Simulation summary

With r2SCAN, we obtain for Al2HgCSi (space group P3m1, No. 156) (under an applied pressure of 3 GPa) (remark: doubtful) a D(E) averaged from about 0.2 eV below to about 0.2 eV above EF of 0.310 states/eV per atom.
Calculations on WReS4 (space group P-6m2) (at 1 GPa) with rSCAN (remark: doubtful: the cells may be in different spin or electronic states, so their differences needn't come from the stated change) yield a D(E) averaged from about 0.2 eV below to about 0.2 eV above EF of 0.376 states/eV per atom.
With PBE, we obtain for B2 RuAl (space group Pm-3m) an E_f of -0.65 eV atom⁻¹. Measurements on it find a formation enthalpy of -124.1 kJ/mol (powder, direct synthesis calorimetry).
Calculations on vacancy-ordered double perovskite SnRb2Br6 with GW (G0W0 from PBE) yield a calculated direct gap Eg,dir of 3.062 eV.
Calculations on TiSi2 (space group Fm-3m, No. 225) with PBE yield a D(E) averaged from about 0.2 eV below to about 0.2 eV above EF of 1.111 states/eV per atom, an average Fermi velocity of 3.387 10⁵ m/s and a spin polarization near EF of 19.35 %.
Calculations on Cr4Cu3CaO12 (space group Im-3, No. 204) with PBE+U yield a cell parameter a of 7.379 Å. In experiments on it, a = 7.237 Å.
With PBE, we obtain for FeAl3 (space group Pm-3m, No. 221) (-1.2% isotropic strain within the (110) plane) (remark: doubtful) a density ρ of 4.219 g cm⁻³, an average nearest-neighbour interatomic distance of 2.652 Å, a minimum first-shell distance around Fe of 2.652 Å, a first-shell Fe bond distance (max.) of 2.708 Å and a lattice strain Δd/d0 of the (110) planes of 0.886 %. In the lab, unstrained FeAl3 (C2/m) shows a density of 3.89 g/cm³.
With r2SCAN, we obtain for VNbN2 (space group Ama2, No. 40) (remark: doubtful: it includes the strain energy of another functional's geometry) an energy per atom referenced to the P-6m2 atomic arrangement of -19.24 meV/atom.